Simulation summary

| Formula | Symmetry | Case | Functional | Remark | Result | experiment |
|---|---|---|---|---|---|---|
| SrZrO3 | R-3c | - | DD-RSH-CAM | - | calculated smallest direct gap 6.624 eV | - |
| Ca3SnSe4 | P4/mmm, No. 123 | - | HSEsol | - | calculated smallest direct gap 0.599 eV | - |
| MgZn4SSe4 | R3m, No. 160 | at 3 GPa | PBEsol+U | - | calculated smallest direct gap 1.738 eV | - |
| Na2In2OSe3 | C2 | - | HSE | - | calculated smallest direct gap 2.212 eV; G_H 10.70 GPa; Hill Young's modulus E_H 28.83 GPa; Voigt-Reuss-Hill Poisson ratio ν_VRH 0.348; isotropic aggregate V_P 3.294 km/s; polycrystalline transverse sound velocity 1.591 km/s | - |
| LiTaO3 (lithium tantalate) | Cmmm, No. 65 | - | HSE03 | - | calculated smallest direct gap 4.188 eV | LiTaO3 (R3c): smallest direct gap 4.9 eV (298 K) |
| SiO2 (silica) | P21/c, No. 14 | +1.5% biaxial strain in the (100) plane, other dimensions held | DD-r2SCANH | - | calculated smallest direct gap 10.50 eV | unstrained SiO2 (P42/mnm): optical gap 8.75 eV (single crystal, 290 K, optical absorption threshold) |
| B7P2Bi3Sb2 | R3m | - | PBEsol0 | - | calculated smallest direct gap 1.480 eV | - |
| Sr2SeH2 | I4/mmm | on the lattice of Sr2TeH2 | r²SCAN | - | calculated smallest direct gap 2.812 eV | - |
| 1T-PtS2 | P-3m1 | at 3 GPa | M06-SX | - | calculated smallest direct gap 1.615 eV | - |
| RbHS (rubidium hydrosulfide) | I4/m, No. 87 | - | SCAN0 | - | calculated smallest direct gap 5.577 eV | - |
| SrSbBiO6 | P312, No. 149 | -3% uniaxial strain along [11-20] | HSE | - | calculated smallest direct gap 3.541 eV | - |
| Al3BNP3 | Cm, No. 8 | at 2 GPa | r²SCAN | - | calculated smallest direct gap 0.577 eV | - |
| BaZn2P2 | P-3m1, No. 164 | - | HSE06@PBE | - | calculated smallest direct gap 1.630 eV | - |
| AgAuZnGeTe4 | I-4, No. 82 | - | r2SCAN0 | - | calculated smallest direct gap 1.392 eV | - |
| AgCuGa2S2Te2 | C2, No. 5 | - | HSE | - | calculated smallest direct gap 1.378 eV; m_h* (harmonic average over directions) 0.282 m0 | - |
| H5NBr2 | Imm2, No. 44 | - | mBEEF | - | calculated smallest direct gap 5.245 eV | - |
| Ba2GaTaO6 | Fm-3m, No. 225 | - | GGA-PBEsol | - | calculated smallest direct gap 3.943 eV | - |
| PbHg3ZnTe5 | R3m, No. 160 | on the lattice of CdHg3ZnTe5 | PBE0 | - | calculated smallest direct gap 1.466 eV | - |
| BeCd2SSe2 | P3m1, No. 156 | - | M11 | - | calculated smallest direct gap 6.041 eV | - |
| Cs2NaAlH6 | Fm-3m, No. 225 | - | DD-RSH-CAM | - | calculated smallest direct gap 4.763 eV | - |
| RbAuF6 | R-3m, No. 166 | on the lattice of CsAuF6 | optPBE-vdW | - | calculated smallest direct gap 2.061 eV | - |
| Ba2ZnGe | Fm-3m, No. 225 | on the lattice of Ba2ZnSn | HSE12+SOC | doubtful | calculated smallest direct gap 0.487 eV | - |
| Cu2In2S3Te | C2 | +1.2% shear strain between [100] and [010] | mTASK | - | calculated smallest direct gap 0.880 eV | - |
| Sb4Se4TeS | P2/m | -1.5% biaxial strain in the (001) plane | HSE06+D3(BJ) | - | calculated smallest direct gap 0.148 eV; strain energy per atom 3.730 meV per atom; ⟨σ_∥⟩ (tension positive) -1.586 GPa | - |
| ZrSnO4 | I-4m2 | +2.4% biaxial strain in the (001) plane | HSE | - | calculated smallest direct gap 5.080 eV | - |
| GaNbO4 (gallium niobate) | C2/m, No. 12 | +1.5% biaxial strain in the (001) plane, other dimensions held | DD-PBE0 | - | calculated smallest direct gap 5.931 eV | - |
| K2Li2TiTe4 | C222, No. 21 | - | HSE | - | calculated smallest direct gap 1.851 eV | - |
| WSTe | R3m, No. 160 | -1.5% biaxial strain in the (0001) plane, other dimensions held | DD-RSH-CAM | - | calculated smallest direct gap 1.909 eV | - |
| beta-SrHN | - | - | HSE | - | calculated smallest direct gap 3.174 eV | - |
| Ba2YSbO6 | R-3 | - | HSE | - | calculated smallest direct gap 5.731 eV | - |
| Ca6S5Se | C2/m, No. 12 | at 8 GPa | DFT-LDA | - | calculated smallest direct gap 2.567 eV | - |
| Ga3P2As | P3m1 | -2.25% biaxial strain in the (0001) plane, other dimensions held | PBE0@PBE | - | calculated smallest direct gap 3.121 eV | - |